- quartz-type GeO2(0001) surface, t_film = 9.5 Å: GLLB-SC calculated smallest direct gap 6.521 eV [experiment: bulk GeO2 (hexagonal, quartz type, P3121): band gap 6.6 eV]
- HfNbCN (space group R3m), (11-20) surface, 9.5 Å film: GGA-PBEsol (remark: doubtful) density of states within about 0.2 eV of the Fermi level 0.284 states/eV per atom
- β-Ge3N4(0001) surface (space group P63/m), t_film = 4.7 Å: GGA-PBE calculated band gap 0.40 eV
- ZrTi3O8 (space group Pm): GGA-PBEsol lattice constant a 6.040 Å, lattice constant b 3.790 Å, lattice constant c 9.186 Å
- NiCu5(100) surface (space group C2/m), t_film = 12.2 Å: r²SCAN density of states within about 0.2 eV of the Fermi level 0.456 states/eV per atom
- In2GaB3Al2P8 (space group Pm): GGA-PBEsol hole mass (harmonic mean over directions) 0.261 m_e, shear modulus (Hill average) 56.46 GPa, Young's modulus (Hill average) 142.0 GPa, highest zone-centre vibration of the computed cell 659.4 cm⁻¹, energy of mixing from InGa2AlP4 and InB2AlP4 in the Amm2 structure 25.83 meV/atom, Poisson's ratio (Hill average) 0.258
- Ge3Si (space group P63mc), neutral vacancy on the Si sublattice (V_Si), 32-atom supercell, Ge-rich conditions: LDA (remark: doubtful) defect formation energy 2.27 eV
- Ge5SSe2Te2 (space group Cm): PET-OMat-S (machine-learned potential) energy of formation -0.17 eV per atom
- CaCdSn (space group P31m), neutral vacancy on the Cd sublattice (V_Cd), relative to the pure elements, supercell of 27 atoms: LDA defect formation energy 0.96 eV
- Ta2ReMoS8 (space group Cm): PBE+D3(BJ) energy of mixing from TaMoS4 and TaReS4 in the Pm structure -9.826 meV/atom
- CrPS4 (space group C2/m): LDA largest spin moment on one atom 2.894 μB [experiment: ordered moment 2.8 μB (for Cr, 3 K, neutron powder diffraction)]
- BN (space group P-6m2), atomically thin sheet, 1 ML: r²SCAN+rVV10 (remark: doubtful: two programs disagree under rev-vdW-DF2) calculated band gap 5.17 eV [experiment: BN (P-6m2): optical gap 5.83 eV (film, 1 layer, UV-vis absorption)]